| Crystal | Symmetry | Functional | Result | experimental value |
|---|---|---|---|---|
| monoclinic Ca3Tl2Br8 | C2/m, No. 12 | HSE06 hybrid DFT | calculated direct gap E_g^dir 5.03 eV; calculated band-gap energy (incl. SOC) 4.59 eV; calculated direct band gap with SOC 4.61 eV | - |
| tetragonal C16H8In2O10 | I4122, No. 98 | HSE06 hybrid DFT | calculated direct gap E_g^dir 4.41 eV; calculated band-gap energy (incl. SOC) 4.41 eV | - |
| monoclinic zirconium titanate | P2/c, No. 13 | GW (G0W0 from r2SCAN) | calculated direct gap E_g^dir 5.30 eV; QP weight at the VBM 0.75; Z_CBM 0.75; calculated band-gap energy (incl. SOC) 4.96 eV; calculated direct band gap with SOC 5.30 eV | ZrTiO4 (alloy, Pbcn): band gap 3.65 eV (diffuse reflectance at room temperature) |
| monoclinic NiZnBi2O6 | P21/c, No. 14 | HSE06 hybrid DFT | calculated direct gap E_g^dir 0.79 eV | - |
| monoclinic Ga2NiNa3O6 | C2/m, No. 12 | HSE06 hybrid DFT | calculated direct gap E_g^dir 2.39 eV | - |
| trigonal Nb3SICl6 | P3m1, No. 156 | HSE06 hybrid DFT | calculated direct gap E_g^dir 1.68 eV; calculated band-gap energy (incl. SOC) 1.68 eV; calculated direct band gap with SOC 1.68 eV | - |
| CsAgCdBr4 | P21/m | HSE06 hybrid DFT | calculated direct gap E_g^dir 3.34 eV; calculated band-gap energy (incl. SOC) 3.30 eV | - |
| rhombohedral SnPbF6 | R-3, No. 148 | HSE06 hybrid DFT | calculated direct gap E_g^dir 6.22 eV; calculated band-gap energy (incl. SOC) 5.73 eV; calculated direct band gap with SOC 5.99 eV | - |
| orthorhombic Al2GdCeO6 | Imm2, No. 44 | HSE06 hybrid DFT | calculated direct gap E_g^dir 3.69 eV | - |
| triclinic C18H16N2O2S2 | P-1, No. 2 | HSE06 hybrid DFT | calculated direct gap E_g^dir 3.82 eV; calculated band-gap energy (incl. SOC) 3.75 eV | - |
| trigonal In4MgS7 | P-3m1, No. 164 | r2SCAN+rVV10 | calculated direct gap E_g^dir 1.63 eV | - |
| tetragonal K2CdZr(C2O4)4·8H2O | I-4, No. 82 | HSE06 hybrid DFT | calculated direct gap E_g^dir 4.73 eV; calculated band-gap energy (incl. SOC) 4.73 eV | - |
| hexagonal Cs3B6H12Se4Br | P63mc, No. 186 | HSE06 hybrid DFT | calculated direct gap E_g^dir 5.66 eV; calculated band-gap energy (incl. SOC) 5.52 eV | - |
| monoclinic RuAsTe | P21, No. 4 | HSE06 hybrid DFT | calculated direct gap E_g^dir 1.62 eV; calculated band-gap energy (incl. SOC) 1.48 eV; calculated direct band gap with SOC 1.60 eV | - |
| monoclinic Lu2PbTe4 | P2/m, No. 10 | HSE06 hybrid DFT | calculated direct gap E_g^dir 1.81 eV; calculated band-gap energy (incl. SOC) 1.17 eV; calculated direct band gap with SOC 1.26 eV | - |
| orthorhombic thallium(I) dihydrogen phosphite | Pna21, No. 33 | HSE06 hybrid DFT | calculated direct gap E_g^dir 4.85 eV; calculated band-gap energy (incl. SOC) 4.63 eV; calculated direct band gap with SOC 4.63 eV | - |